Calculated properties

| crystal | symmetry | system | expt. | method | remark | result |
|---|---|---|---|---|---|---|
| In2NP | No. 26 | - | - | SevenNet-l3i5+D3(BJ) (machine-learned potential) | without LO-TO splitting | highest phonon wavenumber at q = 0 (without LO–TO splitting) 470 cm-1 |
| Mo2SbS2 | No. 11 | under biaxial strain of -3% in the (001) plane, other dimensions fixed | - | WC | - | average DOS within approximately ±0.2 eV of the Fermi level 0.311 states/eV per atom |
| CoSb2 | Pa-3 | - | - | PET-OMat-S (machine-learned potential) | without LO-TO splitting | highest phonon wavenumber at q = 0 (without LO–TO splitting) 200 cm-1 |
| TiSiO4 | P63mc | - | - | GGA-PBE | doubtful | lattice parameter c 9.171 Å; mean distance d_avg of the 4 nearest atoms from the Ti site 1.810 Å |
| Cr2YGe | No. 40 | - | - | GGA-PBE | - | net magnetic moment μ 0.0 μB/atom |
| Nb2CdLi2O7 | No. 139 | - | - | WC | doubtful | harmonic average of the effective mass of holes over crystal directions 2.208 mₑ |
| MoRu | No. 187 | - | - | PET-OMat-S (machine-learned potential) | - | formation energy 0.1 eV atom⁻¹ |
| tin antimonide | No. 123 | +0.75% [110] uniaxial strain | - | GGA-PBEsol | doubtful | average band velocity magnitude at EF 11.41 10⁵ m/s |
| Co8GeSi7 | No. 6 | - | - | GGA-PBE | doubtful | net magnetic moment μ 0.1 μB/atom |
| AlInAsSb | No. 25 | under biaxial strain of -0.5% in the (001) plane | - | GGA-PBEsol | - | mean atomic volume 29 Å^3/atom |
| ZnCdMgO3 | No. 8 | - | - | PBE+D3 | doubtful | harmonic average of the effective mass of holes over crystal directions 0.547 mₑ |
| cubic calcium zirconium oxide | No. 221 | at a pressure of 6 GPa | - | r²SCAN | - | theoretical band gap Eg 4.0 eV |
| MoWTe4 | No. 8 | +1.6% [010] uniaxial strain | - | RPBE | - | theoretical band gap Eg 0.8 eV |
| VSn2S3Se3 | P3m1 | - | - | PBE+D3(BJ) | - | mean atomic volume 22 Å^3/atom |
| SnGe | No. 194 | - | - | r²SCAN | doubtful: it includes the strain energy of another functional's geometry | E − E(I-4m2) 21.05 meV per atom |
| vanadium disulfide | - | free-standing 2D crystal, +2.4% in-plane biaxial strain | - | MACE-MPA-0 (machine-learned potential) | - | energy difference ΔE with respect to the unstrained lattice 8.689 meV per atom; average in-plane stress σ2D (+ tensile, − compressive) 1.869 N/m |
| NaLiFe2O4 | P2/m | - | - | MACE-MPA-0 (machine-learned potential) | - | mean atomic volume 11 Å^3/atom |
| SnRb4O4 | No. 2 | +3% [100] uniaxial strain | unstrained SnRb4O4 (P-1): volume = 22.45 Å³/atom (293 K, diffraction) | GGA-PBE | - | mean atomic volume 24 Å^3/atom |
| SnZrS3Se | No. 156 | at the lattice parameters of TiSnS3Se | - | PBE+D3(BJ) | - | average nearest-neighbor distance 2.557 Å; mean distance d_avg of the 6 nearest atoms from the Zr site 2.589 Å |
| YGaN2 | P3m1 | - | - | GGA-PBEsol | - | bulk elastic modulus 132 GPa |
| MgO | Fm-3m | -0.8% biaxial strain in the (001) plane | unstrained MgO (Fm-3m): volume = 9.34 Å³/atom (diffraction) | PET-MAD-S 1.6 (machine-learned potential) | - | mean atomic volume 9 Å^3/atom |
| NaLiMn2O4 | P2 | -3% uniaxial strain along [001] | - | SevenNet-0+D3(BJ) (machine-learned potential) | - | mean atomic volume 10 Å^3/atom |
| Mo4SSeTe6 | No. 6 | - | - | r2SCAN+D3(BJ) | - | electron effective mass 0.81 mₑ |
| Cd4SeS3 | No. 221 | - | - | r²SCAN | - | theoretical band gap Eg 0.3 eV |
| ZnCd3Te4 | No. 215 | - | - | GGA-PBEsol | - | isotropic Poisson ratio (VRH) 0.335; aggregate compressional wave velocity VP 3.346 km/s; vt (polycrystal) 1.668 km/s; θD^el 174.5 K |
| zinc-blende GaSb | F-43m | -0.8% uniaxial strain along [001] | unstrained GaSb (zinc blende, F-43m): highest zone-centre phonon = 225.6 cm⁻¹ (Raman scattering) | PBE+D3 | without LO-TO splitting | highest phonon wavenumber at q = 0 (without LO–TO splitting) 216 cm-1 |
| AgBi2 | Cmcm | - | - | GGA-PBEsol | - | first-shell Bi bond distance (max.) 3.458 Å |
| L12 Ni3Co | No. 221 | - | - | MEAM (force field) | - | Voigt–Reuss–Hill shear modulus 94.85 GPa; Young's modulus (Voigt–Reuss–Hill average) 245.0 GPa; second-order elastic constant C11 273.8 GPa; second-order elastic constant C12 157.3 GPa; second-order elastic constant C44 131.5 GPa; isotropic Poisson ratio (VRH) 0.292 |
| Pt3Zn3Sn2 | Pmm2 | +1% biaxial strain in the (010) plane | - | PET-MAD-S 1.6 (machine-learned potential) | - | energy difference ΔE with respect to the unstrained lattice 1.265 meV per atom; average of the two in-plane principal stresses (tension taken as positive) 1.173 GPa |
| SnSiO3 | No. 221 | - | - | revPBE | without LO-TO splitting | highest phonon wavenumber at q = 0 (without LO–TO splitting) 549 cm-1 |
| 10H-SiC | P3m1 | -2.4% uniaxial strain along [0001] | - | PET-OMat-S (machine-learned potential) | - | energy difference ΔE with respect to the unstrained lattice 10.21 meV per atom; uniaxial stress (tension positive) -13.10 GPa |
| AlGa4As5 | No. 8 | +1% [010] uniaxial strain | Al0.2Ga0.8As (alloy, F-43m): band gap = 1.7 eV (film, host layers of quantum well solar cell) | GGA-PBE | - | theoretical band gap Eg 0.4 eV |